First-principles data

K2Na3Br5 [C2/m] by PBEsol → cell volume per atom 30.3 Å³/atom
PbCd4Se5 [Imm2], -4.5% uniaxial strain along [001] by PBEsol → cell volume per atom 29.8 Å³/atom
zinc-blende NbN [F-43m], at 1.5 GPa by PET-MAD-S 1.6 (machine-learned potential) → cell volume per atom 13.3 Å³/atom; vs lab value: NbN (Fm-3m) at ambient pressure: volume 10.52 Å³/atom (diffraction)
V3WCo4Ge4 [Pm] by HSE06 → cell volume per atom 12.5 Å³/atom